Calculated properties

Q: What does vdW-DF3-opt2 give for CsYCdBr6 in P312, no. 149 (remark: doubtful: it relaxed to a cell whose proportions differ from the given one's by over 8%)?
A: The lowest q = 0 optical phonon frequency ν_opt (minus sign if imaginary) is 16.95 cm^-1.

Task: estimate the LDA (VWN) result for CrMo2Ir6Zn3 in Cmmm, no. 65.
Answer: DOS within ~0.4 eV of E_F 0.587 states/eV per atom

Task: estimate the DFT (PBEsol) result for Ga3B4P7 in I-4m2, no. 119 (remark: without LO-TO splitting).
Answer: highest-frequency Γ mode without LO–TO splitting 712 cm^-1

Task: estimate the DFT (LDA) result for LiYPtSi in F-43m, no. 216.
Answer: electron effective mass 0.53 m₀

Q: What does hybrid DFT (HSE06) give for BaHfBi2 in R-3m (-1% biaxial strain in the (0001) plane)?
A: The volume per atom is 34 Å³/atom.

Task: estimate the hybrid DFT (HSE06) result for ZrRhNiIn in F-43m, no. 216 (remark: without LO-TO splitting).
Answer: highest-frequency Γ mode without LO–TO splitting 189 cm^-1

Q: What does hybrid DFT (HSE06) give for ZrSn2O6 in P-31m, no. 162?
A: The electron effective mass is 0.39 m₀.

Q: What does MS2 give for CaMn2As2 in P-3m1, no. 164 (under biaxial strain of +3% in the (0001) plane) (remark: not the ground state; doubtful: the run may have ended in a false, metastable or unconverged electronic or spin state)?
A: The DOS within ~0.2 eV of E_F is 1.056 states/eV per atom, the spin polarization ratio near the Fermi energy is -19.46 % and the highest spin moment of any atom is 2.095 μB.

Q: What does r2SCAN+D3(BJ) give for BeSe in P-3m1?
A: The calculated smallest direct gap is 4.769 eV.
Measurements on BeSe (zincblende, F-43m) find a smallest direct gap of 5.5 eV (direct gap at zone centre).

Q: What does DFT (r2SCAN) give for CsRbK2Au2Sb2 in Pm, no. 6?
A: The maximum zone-centre vibrational frequency of the computational cell is 175.2 cm^-1 and the energy relative to the composition-weighted average of RbKAuSb and CsKAuSb in their Ama2 forms is 0.833 meV/atom.

Q: What does hybrid DFT (HSE06) give for CsNbCl6 in R-3 (at 6 GPa)?
A: The volume per atom is 24 Å³/atom.

Q: What does hybrid DFT (HSE06) give for Fe2Pd3Zn in P4/mmm, no. 123?
A: The volume per atom is 14 Å³/atom.

Q: What does DFT (PBEsol) give for SnPb2SiO8 in C2/m, no. 12?
A: The incompressibility is 167 GPa.

Q: What does DFT (PBEsol) give for Sr2InSi in Amm2, no. 38 (remark: without LO-TO splitting)?
A: The highest-frequency Γ mode without LO–TO splitting is 238 cm^-1.

Q: What does DFT (r2SCAN) give for La2ScAg3 in P4/mmm?
A: The ρ_0 × λ (∥ c) is 16.66 10⁻¹⁶ Ω m².

Q: What does DFT (r2SCAN) give for Zr2CSb in P63/mmc, no. 194?
A: The DOS within ~0.2 eV of E_F is 0.483 states/eV per atom.

Task: estimate the DFT (r2SCAN) result for NaCl-type SrSe.
Answer: incompressibility 45 GPa
Experiment gives it a bulk modulus of 45.2 GPa (powder).

Task: estimate the WC+SOC result for Fe4HfSi3 in P4/mmm, no. 123 (under biaxial strain of -3% in the (001) plane) (remark: doubtful: the average over energy may be far from the value at the Fermi level itself, and can even change the other way).
Answer: DOS within ~0.2 eV of E_F 0.347 states/eV per atom

Q: What does DFT (PBEsol) give for Cs2HgI in Cmcm, no. 63 (with the lattice vectors of Cs2HgBr)?
A: The DOS within ~0.2 eV of E_F is 0.421 states/eV per atom.

Task: estimate the SCAN result for Nb2CuAl in I4/mmm.
Answer: DOS within ~0.2 eV of E_F 0.484 states/eV per atom and average Fermi velocity 5.201 10⁵ m/s

Task: estimate the AM05 result for CsInCl3 in Fm-3m.
Answer: volume per atom 34 Å³/atom

Task: estimate the rVV10 result for HfTiSe2Te2 in P-3m1, no. 164 ([11-20] axis strained by +1.5%, remaining dimensions unchanged) (remark: without LO-TO splitting).
Answer: highest-frequency Γ mode without LO–TO splitting 246 cm^-1

Task: estimate the hybrid DFT (HSE06) result for DyY2Si6 in R-3m, no. 166.
Answer: calculated VBM–CBM gap 0.0 eV

Q: What does G0W0+BSE give for Rb2AuH5 in I4mm, no. 107 (under biaxial strain of +2.4% in the (001) plane)?
A: The lowest direct exciton binding energy is 1.469 eV and the photon energy of the first optically allowed exciton resonance is 3.059 eV.